DFT results

vdW-DF3-opt1 gives Mg6SnSiNF in F-43m, No. 216 (-1.6% strain applied along the [111] axis) an atomic volume of 16 A^3/atom. PET-OMat-S (machine-learned potential) predicts that Pb2CdSnS4 in P4mm, No. 99 (under biaxial strain of +0.5% in the (001) plane) has an atomic volume of 25 A^3/atom. SevenNet-0 (machine-learned potential) gives KHf3O2 in Immm, No. 71 (remark: doubtful: it relaxed to a cell whose proportions differ from the given one's by over 8%) an atomic volume of 16 A^3/atom. HISS predicts that LuMn2Sn2 in I4/mmm, No. 139 (under biaxial strain of -1.5% in the (100) plane) (remark: not the ground state) has an atomic volume of 23 A^3/atom. r2SCAN gives Hf2C in Pnma, No. 62 an atomic volume of 16 A^3/atom. PBEsol gives CrMnRh4Al2 in P4/mmm, No. 123 an atomic volume of 13 A^3/atom. As measured, CsAsF4 (P21) has a volume of 21.10 Å³/atom (diffraction). PBEsol gives CsAsF4 (cesium tetrafluoroarsenate(III)) in C2, No. 5 an atomic volume of 21 A^3/atom. r2SCAN predicts that Sc3CoGaAl2SnGe in Ima2, No. 46 has an atomic volume of 18 A^3/atom. When ZrO2 (Fm-3m) is measured, the volume is 11.34 Å³/atom (diffraction). r2SCAN gives c-zirconia an atomic volume of 11 A^3/atom. SevenNet-l3i5 (machine-learned potential) gives MgLa2Co2 in Cmmm, No. 65 (+1.2% strain applied along the [001] axis) (remark: doubtful: it relaxed to a cell whose proportions differ from the given one's by over 8%) an atomic volume of 24 A^3/atom. BEEF-vdW predicts that TiNi3Au2 in Cmmm, No. 65 has an atomic volume of 14 A^3/atom. MACE-MPA-0 (machine-learned potential) predicts that Hf2S (dihafnium sulfide) in P6_3/mmc, No. 194 (-2.4% strain applied along the [1-100] axis) has an atomic volume of 19 A^3/atom. r2SCAN+D3(BJ) gives VSe5 in Cmcm, No. 63 (NM calculation) an atomic volume of 23 A^3/atom. r2SCAN+D3(BJ) predicts that In4Sn3PbTe4 in Pm has an atomic volume of 36 A^3/atom. rVV10 gives C12H10Cl2ZnN2O4 in P-1, No. 2 an atomic volume of 10 A^3/atom. MACE-MPA-0 (machine-learned potential) gives Y5ScRh3Pd3 in Imm2 an atomic volume of 20 A^3/atom.